{"compound": "GaAl5P3As3", "space_group": "P3m1", "method": "GFN1-xTB (tight binding)", "incompressibility [GPa]": 67}
{"compound": "K4IrO4", "space_group": "I4/m", "system": "neutral Ir vacancy, 36-atom cell", "method": "DFT (PBEsol)", "remark": "doubtful: the moment doesn't fit the electron count, so bands are partly filled on this k-mesh", "total magnetization of the cell [μ_B]": 7.536, "largest single-site spin moment (m_max) [μ_B]": 0.685}
{"compound": "tetragonal WGeSi", "space_group": "I4mm", "system": "Al_Si, on 1 of 9 sublattice sites", "method": "DFT (PBEsol)", "density of states within about 0.4 eV of the Fermi energy [states/eV per atom]": 0.214}
{"compound": "rhombohedral CoPt", "space_group": "R3̄m", "system": "(112̄0) face, 5.3 Å thin film", "method": "DFT (LDA)", "density of states within about 0.2 eV of the Fermi energy [states/eV per atom]": 1.339, "spin polarization near the Fermi level [%]": -68.02, "largest single-site spin moment (m_max) [μ_B]": 1.957}
{"compound": "tetragonal Ba₂ZrSnO₆", "space_group": "P4/mmm", "method": "HSE06@PBE", "calculated widest gap in the density of states around EF [eV]": 4.057, "calculated occupied-unoccupied gap [eV]": 4.057, "measured": "BaZr0.5Sn0.5O3 (alloy, Pm-3m): band gap 4.2 eV (UV-vis diffuse reflectance at room temperature)"}
{"compound": "monoclinic InGa₃Se₄", "space_group": "Cm", "system": "sheet, N = 2 layers", "method": "RPBE+D3", "calculated energy band gap [eV]": 1.37}
{"compound": "AlBP2", "space_group": "C2/m", "system": "(100) surface, 5.9 Å film", "method": "DFT (PBEsol)", "avg. NN distance rNN [Å]": 2.000, "film thickness t from the outermost nuclear positions [Å]": 3.527, "min. internuclear distance [Å]": 1.881}
{"compound": "HfN", "space_group": "P63/mmc", "method": "vdW-DF2", "remark": "doubtful", "mean carrier speed at the Fermi energy [10⁵ m/s]": 4.827}